Calculated properties

Compound & Space group & System & Functional & Remark & Result & experiment \\
\hline
NdMn2Si2 & I4/mmm & - & MACE-MPA-0 (machine-learned potential) & - & volume 16.8 Å³ per atom & volume = 16.98 Å³/atom (diffraction) \\
In2GaPAs2 & Cm & - & DFT (PBE) & doubtful: it includes the strain energy of another functional's geometry & energy of formation -0.26 eV per atom & - \\
tritin tetranitride (Sn3N4) & P31c & - & HSE06@PBE & - & calculated band gap 1.44 eV & Sn3N4 (Fd-3m): band gap = 1.6 eV (powder, soft X-ray absorption and emission spectroscopy) \\
tetragonal rutile vanadium(IV) oxide & - & ferromagnetic (101) sheets with alternating magnetization & DFT (PBE) & - & volume 9.9 Å³ per atom & VO2 (P42/mnm): volume = 9.77 Å³/atom (diffraction) \\
zinc silicon nitride (ZnSiN2) & R-3m & +5.4% shear deformation between [0001] and [11-20] & DFT-LDA & - & mean electron mass 0.37 electron masses & - \\
ordered Ba3Si0.5Ge0.5O5 & I-42m & - & GLLB-SC & doubtful & hole mass (harmonic mean over directions) 1.297 m_e & - \\
In5Sn & R32 & - & PBE+D3(BJ) & - & density of states within about 0.2 eV of the Fermi level 0.515 states/eV per atom & - \\
Mn2FeNi3 & Pmmm & - & MEAM (force field) & - & volume 11.6 Å³ per atom & - \\
PdCd3 & Pm-3m & - & PET-OMat-S (machine-learned potential) & - & energy of formation -0.22 eV per atom & - \\
α-germanium(II) telluride & - & +3% isotropic strain within the (0001) plane & MACE-MPA-0 (machine-learned potential) & - & lowest optical phonon at the zone centre (negative if imaginary) 84.55 cm⁻¹ & - \\
SnC & P63/mmc & - & rev-vdW-DF2 & - & volume 20.7 Å³ per atom & - \\
NbZrV2Si4 & Pmm2 & - & PET-OMat-S (machine-learned potential) & - & lowest optical phonon at the zone centre (negative if imaginary) 61.96 cm⁻¹ & - \\
Al3GaS6 & R3 & - & DFT-LDA & - & energy of formation -1.08 eV per atom & - \\
CaMg4Mn & P-6m2 & - & revPBE & - & net moment 0.68 μB per atom & - \\
ordered Mg0.75Zn0.25O & Cmmm & - & rigid-ion Morse (force field) & - & volume 9.4 Å³ per atom & - \\
Ni3Cu3Sn2 & Pmm2 & +1.2% isotropic strain within the (001) plane & DFT-LDA & - & density of states within about 0.2 eV of the Fermi level 0.482 states/eV per atom; energy relative to the unstrained cell 2.298 meV/atom; mean in-plane stress, positive in tension 2.476 GPa & - \\
Al4P2AsN & Pmm2 & at a pressure of 1.5 GPa & DFT (PBE) & - & density of states within about 0.2 eV of the Fermi level 0.029 states/eV per atom & - \\
Ti2CoNiGe2 & Pmn2_1 & +2.4% isotropic strain within the (001) plane & PET-OMat-S (machine-learned potential) & - & energy relative to the unstrained cell 10.55 meV/atom; mean in-plane stress, positive in tension 4.961 GPa & - \\
BC2As & Pmm2 & - & DFT (PBEsol) & - & lowest optical phonon at the zone centre (negative if imaginary) 336.0 cm⁻¹ & - \\
W7Re & C2/m & - & GFN1-xTB (tight binding) & - & lowest optical phonon at the zone centre (negative if imaginary) 73.04 cm⁻¹ & - \\
zincblende indium monobismuthide & - & +3% biaxial strain parallel to (110), zero out-of-plane strain & DFT (PBE) & - & calculated band gap 0.00 eV & - \\
CuSnO2 & - & 2D sheet, ε_biax = +2.4% in plane & DFT (PBE) & - & calculated band gap 0.00 eV & - \\
Pb2ZnSeTe2 & P3m1 & at a pressure of 3 GPa & r2SCAN meta-GGA & - & lattice constant a 4.257 Å; lattice constant c 10.69 Å; density 8.058 g/cm³; mean distance to the nearest neighbour 2.913 Å; shortest distance from Pb to its first shell of neighbours 2.940 Å; longest distance from Pb to its first shell of neighbours 3.319 Å & - \\
NiAs-type RhBi & - & - & DFT (PBE) & doubtful: differences from other cells or methods may come from unequal k-meshes, smearings or other settings; without LO-TO splitting & top optical phonon 187 cm⁻¹ & - \\